geikielite (magnesium titanate) [R-3]; GW (G₀W₀@PBE); calculated E<sub>g</sub>^dir: 5.654 eV [measured: band gap = 3.7 eV (298 K)]
scandium lutetium aluminum oxide (ScLuAl<sub>2</sub>O<sub>6</sub>) [P-3m1]; HSE03; calculated E<sub>g</sub>^dir: 5.646 eV
Be<sub>2</sub>C (beryllium carbide) [Fm-3m], [110] axis strained uniaxially by -1.5%; HSE06@PBE; calculated E<sub>g</sub>^dir: 4.836 eV
GeSi<sub>11</sub> [P-4m2], (001)-plane biaxial strain: +1.2%; HSEsol; calculated E<sub>g</sub>^dir: 0.985 eV
scandium indium nitride (Sc<sub>5</sub>InN<sub>6</sub>) [P2/m], (001)-plane biaxial strain: +2.4%; HSE06; calculated E<sub>g</sub>^dir: 1.456 eV
WSSe [P-6m2], ε<sub>biax</sub> = +2% in the (0001) plane, all other strains zero; r2SCAN; calculated E<sub>g</sub>^dir: 0.821 eV [measured: WSSe (alloy, P63/mmc): optical gap = 1.77 eV (1 layer, micro-photoluminescence peak)]
ordered GaTe<sub>0.125</sub>Se<sub>0.875</sub> [P3m1], (0001)-plane biaxial strain: -2.4%; PBEsol+D3; calculated E<sub>g</sub>^dir: 0.545 eV
PtSSe, ultrathin sheet, biaxial in-plane strain ε = +2%; LDA; calculated E<sub>g</sub>^dir: 1.511 eV
A-type lutetia [P-3m1]; r2SCANh; calculated E<sub>g</sub>^dir: 5.471 eV [measured: Lu2O3 (cubic, Ia-3): band gap = 5.8 eV]
anti-Ruddlesden-Popper Sr4Sb2O [I4/mmm]; HSE06@PBE; calculated E<sub>g</sub>^dir: 1.746 eV
RbNaH2 [P4/mmm]; r2SCAN; calculated E<sub>g</sub>^dir: 2.514 eV
SnGeSiN<sub>4</sub> [Pm], (100)-plane biaxial strain: -2.4%; PBEsol; calculated E<sub>g</sub>^dir: 1.618 eV
Ag3CuCl2Br2 [R-3m], at 1 GPa; r2SCAN; calculated E<sub>g</sub>^dir: 0.478 eV
NaSH (sodium hydrogen sulfide) [P2<sub>1</sub>/m]; PBE0@PBE; calculated E<sub>g</sub>^dir: 5.176 eV
potassium bismuth niobium oxide (K<sub>2</sub>BiNbO<sub>6</sub>) [Fm-3m], same cell size and shape as K<sub>2</sub>TaNbO<sub>6</sub>; r2SCAN; calculated E<sub>g</sub>^dir: 1.497 eV
calcium cadmium tin chloride (Ca<sub>2</sub>CdSnCl<sub>8</sub>) [P4mm]; LDA; calculated E<sub>g</sub>^dir: 2.040 eV
Li2RhScO4 [P-3m1], at 7.5 GPa; PBE; calculated E<sub>g</sub>^dir: 1.402 eV
ordered Cd<sub>0.5</sub>Zn<sub>0.5</sub>Se [R3m]; PBE+D4; calculated E<sub>g</sub>^dir: 0.712 eV [measured: Cd0.5Zn0.5Se (alloy, F-43m): band gap = 2.1 eV (experimental value quoted from Adachi's 2009 compilation)]
strontium zirconium tin oxide (Sr<sub>2</sub>ZrSnO<sub>6</sub>) [Pmm2], at a pressure of 6 GPa; PBEsol; calculated E<sub>g</sub>^dir: 3.305 eV
beryllium zinc oxide (BeZnO<sub>2</sub>) [P3m1], (0001)-plane biaxial strain: +1.5%; GW (G₀W₀@PBE); calculated E<sub>g</sub>^dir: 4.107 eV
Cd2Ta2O7 [Fd-3m], +6.75% shear strain between [001] and [110]; HSE06@PBE; calculated E<sub>g</sub>^dir: 4.051 eV
ordered Si<sub>0.5</sub>Ge<sub>0.125</sub>Sn<sub>0.375</sub> [P2]; r2SCAN (remark: doubtful: the gap is so narrow that the bands may be crossed or inverted); calculated E<sub>g</sub>^dir: 0.020 eV
HfZrGe<sub>2</sub>O<sub>8</sub> [I-4], [110] axis strained uniaxially by -1.5%; PBE; calculated E<sub>g</sub>^dir: 4.077 eV
PbTiO<sub>3</sub> (PTO) [R3m]; GW (G₀W₀@PBE); calculated E<sub>g</sub>^dir: 4.189 eV
ordered Ge<sub>1.5</sub>Si<sub>1.5</sub>N<sub>4</sub> [Pm], [001] axis strained uniaxially by +1%; HSE06@PBE; calculated E<sub>g</sub>^dir: 4.693 eV
ordered Ge<sub>0.125</sub>Si<sub>0.875</sub> [P-43m], +2% axial strain along [111] at fixed cross-section; LDA; calculated E<sub>g</sub>^dir: 0.273 eV
Au<sub>2</sub>BiAsO<sub>8</sub> [C2], same cell size and shape as Au<sub>2</sub>SbAsO<sub>8</sub>; HSEsol; calculated E<sub>g</sub>^dir: 2.627 eV
alpha-platinum dioxide [P-3m1], ε<sub>biax</sub> = +3.6% in the (0001) plane, all other strains zero; GW (G₀W₀@PBE); calculated E<sub>g</sub>^dir: 2.806 eV
Cd3MgSe3Te [P3m1]; HSE06@PBE; calculated E<sub>g</sub>^dir: 1.448 eV
NbN [I41md]; PBE; calculated E<sub>g</sub>^dir: 0.653 eV
Pb2ZrTiO6 [P4mm]; r2SCAN; calculated E<sub>g</sub>^dir: 2.467 eV
In<sub>2</sub>O<sub>3</sub> (indium(III) oxide) [Pnma]; SCAN; calculated E<sub>g</sub>^dir: 0.815 eV [measured: In2O3 (bixbyite, Ia-3): optical gap = 3.71 eV]